Calculated properties

1. CsCl-type LuPd (Pm-3m): optB86b-vdW a 3.410 angstrom; vs observed: a = 3.415 Å (CsCl type)
2. rock-salt LiCl (Fm-3m): revPBE a 5.246 angstrom; vs observed: a = 5.13 Å (cF8)
3. ZrSe3 (zirconium triselenide) (P2_1/m): r2SCAN a 5.483 angstrom, length of lattice vector b 3.779 angstrom, c-axis length 9.744 angstrom, crystallographic angle β 97.67 degrees; vs observed: a = 5.415, b = 3.753 Å (monoclinic quasi-1D ZrSe3, 300 K, powder XRD, on the paper's own axes)
4. rhombohedral elemental bismuth (R-3m): BLYP a 4.633 angstrom, c-axis length 13.793 angstrom; vs observed: a = 4.56, c = 11.87 Å (single crystal)
5. LaB6 (lanthanum hexaboride) (Pm-3m): AM05 a 4.128 angstrom; vs observed: a = 4.155 Å (294 K)
6. FeSi-type PdGa: RPBE a 5.006 angstrom; vs observed: a = 4.88 Å (FeSi type (B20))
7. L12 YPd3 (Pm-3m): PBEsol a 4.057 angstrom; vs observed: a = 4.061 Å (diffraction)
8. KBH4 (potassium tetrahydroborate) (P4_2/nmc): HSE06 a 4.724 angstrom, c-axis length 6.625 angstrom; vs observed: a = 4.684, c = 6.571 Å (diffraction)
9. cubic perovskite CsCaCl3 (Pm-3m): r²SCAN0 a 5.407 angstrom; vs observed: a = 5.399 Å (cubic perovskite, 260 K, neutron powder diffraction)
10. D022 titanium trialuminide: r²SCANh a 3.812 angstrom, c-axis length 8.570 angstrom; vs observed: a = 3.846, c = 8.607 Å
11. YAg (Pm-3m): SCAN a 3.607 angstrom; vs observed: a = 3.619 Å (300 K)
12. Cs3As (P63cm): PBE a 11.067 angstrom, c-axis length 11.411 angstrom; vs observed: a = 10.783, c = 11.147 Å (single crystal, 293 K, single-crystal X-ray diffraction)
13. Cr2SiO4 (chromous orthosilicate) (Fddd): LAK a 5.724 angstrom, length of lattice vector b 9.814 angstrom, c-axis length 11.193 angstrom; vs observed: a = 5.7, b = 9.585, c = 11.165 Å (diffraction, on the paper's own axes)
14. TaFe2 (P63/mmc): B3LYP a 4.976 angstrom, c-axis length 8.013 angstrom; vs observed: a = 4.82 Å (hP12)
15. NaMgF3 (sodium magnesium trifluoride) (Pnma): SCAN a 5.450 angstrom, length of lattice vector b 7.565 angstrom, c-axis length 5.280 angstrom; vs observed: a = 5.486, b = 7.66, c = 5.354 Å (250 K, diffraction, on the paper's own axes)
16. spinel Mn ferrite (Fd-3m): B3LYP a 8.569 angstrom; vs observed: a = 8.517 Å (spinel)